Calculated properties

* Ti5Co6Ni (space group Immm): r2SCAN meta-GGA a-axis lattice constant 3.991 Å, b lattice parameter 6.218 Å, cell length c 11.90 Å, mass density 7.329 g/cm3, mean NN distance 2.453 Å, minimum first-shell distance around Ni 2.599 Å
* UGeTe (space group I4/mmm): LDA+SOC magnetization M 0.4 μB per atom
* Ba2In2P2O (space group I4/mmm): SCAN density of electronic states g(E) within roughly 0.2 eV on either side of the Fermi level 0.486 states/eV per atom
* MgSnF6 (space group P312): WC formation energy per atom -2.9 eV per atom
* epsilon-Ag3Sn (space group Pmmn): r2SCAN meta-GGA longest Sn–X distance (X = first-shell neighbor) 3.027 Å
* TiAu2 (space group I4/mmm), +1.5% biaxial strain in the (110) plane: MACE-MPA-0 (machine-learned potential) strain energy Es 8.657 meV/atom, average of the two in-plane principal stresses (tension taken as positive) 5.170 GPa
* LiNbFeSn (space group F-43m): MS2 mh* (harmonic average over directions) 0.829 mₑ
* CsMnSb (space group P4/nmm): DFT (PBEsol) mh* (harmonic average over directions) 0.803 mₑ, largest on-site spin moment 3.771 Bohr magnetons, magnetocrystalline anisotropy per atom (positive favours an easy axis over an easy plane) 0.165 meV/atom, magnetocrystalline anisotropy energy per unit volume (positive values favor an easy axis) 0.830 MJ/m³, orbital contribution to the magnetic moment of the most magnetic element 0.045 Bohr magnetons; vs measured: ordered moment = 4.31 μB (powder, for Mn, 10 K, neutron diffraction)